{"compound": "Ge₃Si₃N₈", "space_group": "P6̄", "method": "PBEsol", "mean atomic volume [Å3/atom]": 11.5}
{"compound": "MnCoP", "space_group": "Pnma", "system": "under biaxial strain of -1.5% in the (100) plane", "method": "PET-OMat-S (machine-learned potential)", "mean atomic volume [Å3/atom]": 11.1, "experiment": "unstrained MnCoP (Pnma): volume 11.64 Å³/atom (diffraction)"}
{"compound": "C", "space_group": "Fd3̄m", "system": "under biaxial strain of +1% in the (001) plane", "method": "PET-MAD-S 1.6 (machine-learned potential)", "mean atomic volume [Å3/atom]": 5.7, "experiment": "unstrained C (Fd-3m): volume 5.67 Å³/atom (313 K, diffraction)"}
{"compound": "K₂ReCl₃Br₃", "space_group": "R3m", "method": "MACE-MPA-0 (machine-learned potential)", "mean atomic volume [Å3/atom]": 31.6}
{"compound": "Cu6PtGa", "space_group": "P4/mmm", "system": "-3% biaxial strain in the (110) plane", "method": "PBE", "mean atomic volume [Å3/atom]": 12.6}
{"compound": "NiSn4", "space_group": "Ccce", "method": "PBE", "mean atomic volume [Å3/atom]": 23.7}
{"compound": "Ni₄GeSi₃", "space_group": "Pm", "method": "PBE", "mean atomic volume [Å3/atom]": 12.6}
{"compound": "NbSb₂", "space_group": "C2/m", "system": "under biaxial strain of +1.6% in the (010) plane", "method": "PBEsol", "mean atomic volume [Å3/atom]": 22.6, "experiment": "unstrained NbSb2 (C2/m): volume 22.35 Å³/atom (diffraction)"}
{"compound": "Si₅C₄Ge", "space_group": "R3m", "method": "rVV10", "remark": "doubtful: the cells may differ in a second way, such as a distortion that only some of them made, so their differences needn't come from the stated change", "mean atomic volume [Å3/atom]": 13.2}
{"compound": "WCrSiN", "space_group": "Pmm2", "method": "LDA", "mean atomic volume [Å3/atom]": 11.4}
{"compound": "Mg₃ZnO₄", "space_group": "R3̄m", "system": "+1% [0001] uniaxial strain", "method": "rigid-ion Morse (force field)", "mean atomic volume [Å3/atom]": 9.5}
{"compound": "Ge5Si", "space_group": "Imm2", "method": "GFN1-xTB (tight binding)", "mean atomic volume [Å3/atom]": 23.9}
{"compound": "Y₂ScAlN₄", "space_group": "P4mm", "method": "PET-OMAD-S (machine-learned potential)", "mean atomic volume [Å3/atom]": 12.3}
{"compound": "NiAs-type MoN", "system": "under biaxial strain of -2.25% in the (112̄0) plane", "method": "CHGNet 0.3.0 (machine-learned potential)", "mean atomic volume [Å3/atom]": 10.1, "experiment": "unstrained MoN (P63mc): volume 10.01 Å³/atom (diffraction)"}
{"compound": "CsCl-type CsAu", "space_group": "Pm-3m", "system": "at 6 GPa", "method": "PBE", "mean atomic volume [Å3/atom]": 31.6, "experiment": "CsAu (Pm-3m) at ambient pressure: volume 38.60 Å³/atom (293 K, diffraction)"}
{"compound": "CaLa₂FeO₆", "space_group": "R3̄", "system": "+1% [0001] uniaxial strain", "method": "PET-OMat-S (machine-learned potential)", "mean atomic volume [Å3/atom]": 13.5}